{"compound": "Ba2Li6In", "space_group": "P-3m1", "system": "+3% uniaxial strain along [0001]", "method": "r2SCAN", "volume [A^3/atom]": 29.7}
{"compound": "tetragonal Co4Ni3", "space_group": "I4/mmm, #139", "method": "PBEsol+DMFT", "long-time d-shell moment in the paramagnet (maximum over sites) [μB]": 0.858, "max. d-shell μ_inst [μB]": 1.629, "quasiparticle mass renormalisation": 2.249}
{"compound": "tetragonal ZrAg6Al", "space_group": "P4/mmm, #123", "method": "PBEsol", "frequency of the lowest Γ-point optical mode (negative values denote imaginary frequencies) [cm-1]": -51.28}
{"compound": "rhombohedral Y4CuAg2In", "space_group": "R-3m, #166", "method": "r2SCAN", "DOS within ~0.2 eV of EF [states/eV per atom]": 0.678}
{"compound": "rhombohedral LiLaTi2O6", "space_group": "R3, #146", "method": "PBEsol", "CBM effective mass [mₑ]": 1.20}
{"compound": "tetragonal ordered PtIn0.75Ga0.25", "space_group": "I4/mmm, #139", "method": "PET-OMAD-S (machine-learned potential)", "heat of formation [eV/atom]": -0.39}
{"compound": "tetragonal TiVO4", "space_group": "I-4m2, #119", "method": "r2SCAN", "heat of formation [eV/atom]": -2.96}
{"compound": "orthorhombic SrCu2O3", "space_group": "Pmmn, #59", "system": "-1% uniaxial strain along [001]", "method": "PBEsol", "DOS within ~0.4 eV of EF [states/eV per atom]": 0.304, "E(ε) − E(0) [meV atom⁻¹]": 0.529, "axial stress under uniaxial loading (tensile positive) [GPa]": -0.992}
{"compound": "Sc4PtNi2Ga", "space_group": "R-3m", "method": "PBEsol", "bulk modulus B [GPa]": 118}
{"compound": "monoclinic ordered Ga0.4Al0.6N", "space_group": "C2/m, #12", "method": "evGW0@r²SCAN", "calculated band gap Eg [eV]": 4.25, "experiment": "Ga0.4Al0.6N (alloy, P63mc): band gap 5.0 eV (film, 10 K, band-edge photoluminescence peak)"}
{"compound": "cubic hafnium dodecaboride", "space_group": "Fm-3m, #225", "method": "BEEF-vdW", "ν_VRH": 0.164, "vL (polycrystal) [km s⁻¹]": 10.04, "transverse acoustic velocity vT in polycrystalline form [km s⁻¹]": 6.362, "Debye temperature from elastic constants [K]": 1054}
{"compound": "PtAuSb2", "space_group": "P-3m1", "method": "PET-OMat-S (machine-learned potential)", "bulk modulus B [GPa]": 90}
{"compound": "La6Co2Ni", "space_group": "P-31m", "method": "SevenNet-0 (machine-learned potential)", "remark": "doubtful: it relaxed to a cell whose proportions differ from the given one's by over 8%", "volume [A^3/atom]": 30.8}
{"compound": "K3TaSeTe3", "space_group": "R3m", "method": "PBEsol", "volume [A^3/atom]": 36.0}
{"compound": "cubic chromic fluoride", "space_group": "Pm-3m, #221", "method": "PBEsol", "DOS within ~0.2 eV of EF [states/eV per atom]": 0.633, "average Fermi velocity [10⁵ m/s]": 2.253, "spin polarization near the Fermi level [%]": 99.85, "largest atomic spin magnetic moment [μB]": 2.925, "experiment": "CrF3 (R-3c): ordered moment 3 μB (for Cr, 4.2 K)"}
{"compound": "trigonal BaYCu2Ge2", "space_group": "P-3m1, #164", "method": "revTPSS", "volume [A^3/atom]": 21.7}
{"compound": "trigonal WHfS2Te2", "space_group": "P-3m1, #164", "system": "-1% biaxial strain in the (0001) plane", "method": "HSE06+D3(BJ)", "calculated band gap Eg [eV]": 0.00}
{"compound": "Sc3TiSn2N2", "space_group": "P3m1", "system": "+0.8% biaxial strain in the (0001) plane", "method": "HSE06", "DOS within ~0.2 eV of EF [states/eV per atom]": 0.320, "E(ε) − E(0) [meV atom⁻¹]": 1.890, "avg. in-plane stress (+ = tension) [GPa]": 2.300}
{"compound": "tetragonal KRuF2Cl2", "space_group": "P4/mmm, #123", "method": "r2SCAN", "volume [A^3/atom]": 21.0}
{"compound": "CdF2", "space_group": "Pnma", "system": "on the lattice of CaF2", "method": "r2SCAN", "remark": "doubtful", "hole eff. mass (directional harmonic avg.) [mₑ]": 5.272}
{"compound": "CaPtP", "space_group": "Pmc21", "method": "r2SCAN", "a [angstrom]": 4.354, "b-axis length [angstrom]": 8.324, "c-axis length [angstrom]": 6.532, "mass density [g/cm3]": 7.467, "average nearest-neighbour interatomic distance [angstrom]": 2.544}
{"compound": "tetragonal MgHfPtZn", "space_group": "P42/mmc, #131", "system": "+3.6% biaxial strain in the (001) plane", "method": "r2SCAN", "volume [A^3/atom]": 17.3}
{"compound": "tetragonal indium(II) sulfide", "space_group": "P41212, #92", "method": "HSE06", "energy at which optical absorption first reaches 10 per micrometre [eV]": 3.008, "reflectivity at 589 nm [%]": 17.70, "n(589 nm)": 2.452, "Im(ñ) at 589 nm": 0.000, "n(193 nm)": 1.916, "Im(ñ) at 193 nm": 1.538}
{"compound": "triclinic C7H7BrO4", "space_group": "P-1, #2", "method": "r²SCAN+D3(BJ)", "remark": "doubtful", "CBM effective mass [mₑ]": 8.23}